First-principles data

With LAK, we obtain for MgAgAs-type hafnium nickel stannide a calculated lowest direct bandgap of 1.582 eV.
Calculations on the (100) surface of SnGeO4 in #113 (7.0-Å-thick slab) with PBE0@PBE yield a calculated lowest direct bandgap of 3.911 eV.
With DFT (r2SCAN), we obtain for the (0001) surface of Si3As3N in #176 (9.6-Å-thick slab) a calculated lowest direct bandgap of 1.546 eV.
Calculations on the (100) surface of tetragonal magnesium difluoride (9.3-Å-thick slab) with DFT-PBEsol yield a calculated lowest direct bandgap of 6.578 eV. In experiments on bulk MgF2 (P42/mnm), the band gap is 12.2 eV.
Calculations on the (001) surface of galena (lead monosulfide) in #225 (6.0-Å-thick slab) with DFT-PBEsol yield a calculated lowest direct bandgap of 1.580 eV. As measured, bulk PbS (rocksalt, Fm-3m) has a smallest direct gap of 0.41 eV (300 K, direct).
With hybrid DFT (HSE06), we obtain for an atomically thin sheet of GeBiSbSe4 in #160 (1 monolayer) a calculated lowest direct bandgap of 0.688 eV.
Calculations on the (0001) surface of beta-Si3N4 in P63/m (5.9 Å film) with optB88-vdW yield a calculated lowest direct bandgap of 2.243 eV. Experiment gives bulk Si3N4 (Fd-3m) a band gap of 5.05 eV.
With HSE03, we obtain for Sb2STe2 in #160 a calculated lowest direct bandgap of 0.564 eV.
Calculations on the (010) surface of Zn2SiO4 in Pbam (4.7 Å film) with r2SCAN+D3(BJ) yield a calculated lowest direct bandgap of 2.155 eV. When bulk Zn2SiO4 (willemite, R-3) is measured, the band gap is 5.4 eV.
With r2SCAN+D3(BJ)-ATM, we obtain for the (10-10) surface of 6H-zinc monosulfide (11.1-Å-thick slab) a calculated lowest direct bandgap of 1.359 eV. When bulk ZnS (6H, P63mc) is measured, the band gap is 3.84 eV.
With DFT (LDA), we obtain for the (110) surface of chalcopyrite CuGaSe2 in I-42d (4.0 Å film) a calculated lowest direct bandgap of 1.913 eV. As measured, bulk CuGaSe2 (chalcopyrite, I-42d) has a band gap of 1.68 eV (300 K).
With DFT-PBEsol, we obtain for the (010) surface of Ca2PbO4 (dicalcium lead tetraoxide) in #55 (9.7-Å-thick slab) a calculated lowest direct bandgap of 1.869 eV.
With hybrid DFT (HSE06), we obtain for an atomically thin sheet of HfPtSSe3 in #6 (2-layer-thick film) a calculated lowest direct bandgap of 1.294 eV.
Calculations on the (0001) surface of hexagonal La2O3 in P-3m1 (6.2 Å film) with hybrid DFT (HSE06) yield a calculated lowest direct bandgap of 5.178 eV. Experiment gives La2O3 (C-form, Ia-3) an optical gap of 5.6 eV (film, onset of strong absorption, UV absorption edge).
Calculations on GeSiO4 in #14 with SCAN yield a calculated lowest direct bandgap of 3.268 eV.
With DFT (LDA), we obtain for the (11-20) surface of LiCaGaAs2 in #156 (8.3-Å-thick slab) a calculated lowest direct bandgap of 0.547 eV.